First-principles data

- Heusler Co2MnGa [Fm-3m]: DFT-r2SCAN volumetric mass density 8.80 g/cm³, crystal binding energy relative to isolated atoms 4.10 eV atom⁻¹, D(EF) 0.596 per eV per atom
- triclinic LiNd(SO4)2 [P-1]: DFT-r2SCAN G 25 GPa, Young's modulus 65 GPa
- cubic Y-Sc-Au compound Y15ScAu16 (331) [Fm-3m]: DFT-r2SCAN γ_surf 1.2 J m-2
- monoclinic lanthanum zinc tin oxide La2ZnSnO6 [P21/c]: a hybrid's calculation of manganese's light (HSE06 ΔSCF on r2SCAN+U's structure, scaled to measurement) Mn²⁺ emission energy 1.776 eV
- orthorhombic Y-Pd-Ag compound Y3Pd2Ag3 (114) [Cmcm]: r2SCAN+rVV10 γ_surf 1.3 J m-2
- rhombohedral In-Al compound In6Al7 (0001) [R-3m]: RPBE adsorption energy of atomic nitrogen at the GGA-RPBE level -0.71 eV
- tetragonal magnesium manganese telluride Mg3MnTe4 [I-42m], neutral vacancy on the Te sublattice (V_Te): r2SCAN+rVV10 total magnetic moment change ΔM upon vacancy formation 0.00 Bohr magnetons
- hexagonal La3AgSiS7 [P63]: an optimally tuned hybrid with spin-orbit coupling computed Eg 3.1 eV